HSEsol gives K2ThBr6 (space group P-31m) (+2% uniaxial strain parallel to [11-20]) a computed band gap of 5.53 eV.
hybrid DFT (HSE06) predicts that trirutile-type MgTa2O6 (-0.8% uniaxial strain parallel to [110]) has a computed smallest direct gap of 4.529 eV, an energy relative to the unstrained cell of 0.861 meV/atom and a uniaxial stress, positive in tension of -3.047 GPa. When MgTa2O6 (P42/mnm) is measured, the optical gap is 4.28 eV (at an unstated temperature, from the absorption edge in transmission, on a single crystal).
DFT-PBEsol predicts that Ti6PtTe2 (space group P-62m) has a resistivity at 300 K of 68.4 μΩ cm.
PET-MAD-S 1.6 (machine-learned potential) gives KLiHgF6 (space group P312) a volume of 16.1 Å³/atom.